tetragonal ordered RbNa0.5Li0.5S (P-4m2, No. 115) / DD-PBE0 / calculated lowest direct band-gap energy E_dir 4.642 eV
2H-WSe2 (P63/mmc) / GW (G0W0@HSE06) / calculated lowest direct band-gap energy E_dir 2.067 eV; vs experimental value: smallest direct gap = 1.69 eV (as the energy of the A exciton, extrapolated to 0 K, by reflectance contrast spectroscopy, on a flake 20 nm thick)
orthorhombic ordered In0.5Ga0.25Al0.25P (Pmm2, No. 25) / PBEsol / calculated lowest direct band-gap energy E_dir 1.176 eV
half-Heusler ZrRhSb, +1.5% isotropic strain within the (110) plane / PBEsol / calculated lowest direct band-gap energy E_dir 1.924 eV